Computed values

Formula	Symmetry	System	Theory	Result	experiment
Fe8Co2Ga	C2/m	(310) surface	r2SCAN meta-GGA	γ_surf 2.52 J/m²	-
Li2Cu5Si4O14	No. 2	-	r2SCAN+U+rVV10	D_calc 4.18 g cm⁻³; energy relative to competing phases 21 meV/atom	-
In2AlP3	No. 44	-	AFQMC on the volume (with the RPA's size correction)	equilibrium volume V0 from auxiliary-field QMC 23.50 Å³/atom; relative AFQMC correction to the equilibrium volume -1.4 %; B0 (AFQMC) 80.2 GPa	-
ZnBe3Te4	I-42m	-	r2SCAN meta-GGA	magnetization M 0.00 μB per atom	-
AgTe5	No. 63	(011) facet	r2SCAN+rVV10	vacuum work function 4.93 eV	-
Cd2MnTe3	No. 119	-	HSE06 hybrid DFT	computed energy band gap 2.09 eV	-
Ag3(SeO4)F	P-43m	-	AFQMC on the volume (with the RPA's size correction)	B0 (AFQMC) 69.7 GPa; equilibrium volume V0 from auxiliary-field QMC 14.81 Å³/atom; relative AFQMC correction to the equilibrium volume 0.4 %	-
Hg3In2Te6	C2	-	r2SCAN meta-GGA	computed energy band gap 0.63 eV	Hg3In2Te6 (phase not stated): band gap = 0.78 eV (100 K)
Al2Ge2O7	No. 15	-	r2SCAN meta-GGA	magnetization M 0.00 μB per atom	-
Mn6Co6Ga3Ge	No. 166	(01-12) facet	r2SCAN meta-GGA	vacuum work function 3.94 eV	-
h-W2N3	-	-	r2SCAN meta-GGA	D_calc 11.80 g cm⁻³; energy relative to competing phases 376 meV/atom; cohesive energy of the solid 6.25 eV/atom; N(EF) 0.37 per eV per atom	-
Tm2Ni3In5	Cmc21	(010) surface, no spin	r2SCAN meta-GGA	γ_surf 1.05 J/m²	-
Pb3CrO6	Cmc21	-	r2SCAN meta-GGA	ΔEf -1.57 eV/atom	-
Zr7Ir3	No. 186	(10-10) facet	r2SCAN meta-GGA	vacuum work function 3.64 eV	-
Mn4OF6	No. 137	-	r2SCAN+U	magnetization M 0.00 μB per atom	-
α-B2O3	-	(10-10) facet	r2SCAN meta-GGA	γ_surf 0.63 J/m²	B2O3 (phase not stated): mean surface energy = 0.096 J/m² (solid)
SrZrSe3	No. 62	-	AMSET (on r2SCAN's bands)	electron mobility (μe) of the cell's absorber 18.0 cm² V⁻¹ s⁻¹; hole mobility μp in the solar cell 28.2 cm² V⁻¹ s⁻¹	-
PtSnSi	R-3m	-	r2SCAN+rVV10	B0 95 GPa	-
α-AlO(OH)	-	-	r2SCAN+rVV10	volume per atom 7.3 Å³/atom	volume = 7.37 Å³/atom (diffraction)
AgGe	No. 139	-	the RPA on formation and cohesion (on r2SCAN's orbitals)	RPA-calculated E_form 0.54 eV/atom; RPA cohesive energy 2.77 eV/atom	-
Cr8O21	P-1	-	r2SCAN meta-GGA	volume per atom 13.9 Å³/atom	-
Sc7In3N2	Cmmm	-	r2SCAN meta-GGA	magnetization M 0.00 μB per atom	-
YCuSn	No. 186	-	r2SCAN meta-GGA	ΔEf -0.67 eV/atom	-
Cu2BeSiS4	No. 121	-	r2SCAN meta-GGA	magnetization M 0.00 μB per atom	-